Cs2CuO2 (I4/mmm): theory against experiment

Lattice constant c. Calculations give 13.62 Å with PBEsol. In the lab it is 14.559 Å (diffraction).

Volume. Calculations give 27.03 Å³/atom with PET-OMat-S (machine-learned potential), 25.64 Å³/atom with rev-vdW-DF2, 26.9 Å³/atom with HSE06, 26.24 Å³/atom with r2SCAN and 25.06 Å³/atom with PBEsol. Measurements give 23.03 Å³/atom (diffraction).

Lattice constant a. Calculations give 4.289 Å with PBEsol. Experiment gives 3.977 Å (diffraction).